8H-ZnS, +1.6% biaxial strain parallel to (0001) by Stillinger-Weber (force field) => strain energy per atom 2.930 meV per atom, average in-plane stress (tensile positive) 1.479 GPa
HfZn2SiO6 in R3 by DFT (PBEsol) => electron band mass 0.36 m0
Al8Te4Se3S in P3m1, -2.4% biaxial strain parallel to (0001) by PBE+D3(BJ) => directional harmonic mean hole mass ⟨1/mh*⟩⁻¹ 0.320 m0, strain energy per atom 10.48 meV per atom, average in-plane stress (tensile positive) -2.594 GPa
rock-salt YSe in Fm-3m, -3% biaxial strain in the (001) plane, other dimensions held by DFT (PBE) (remark: without LO-TO splitting) => ω_max(Γ) 238 cm-1
Cs4PdNiSb4 in C2/m by HSE06 hybrid DFT => calculated direct band gap 1.415 eV
Ti4Si3Ge in P2/m, +1% equibiaxial strain in (001), other strain components zero by PET-OMat-S (machine-learned potential) => strain energy per atom 2.441 meV per atom, average in-plane stress (tensile positive) 2.499 GPa
GeSn4 in R-3m by MACE-MPA-0 (machine-learned potential) => atomic volume 33.2 Å3/atom
Ga4PAs3 in Pm, under an applied pressure of 0.5 GPa by HSE06@PBE => calculated band-gap energy 1.52 eV; vs lab value: Ga4PAs3 (alloy, F-43m): band gap = 1.72 eV (film, photoluminescence)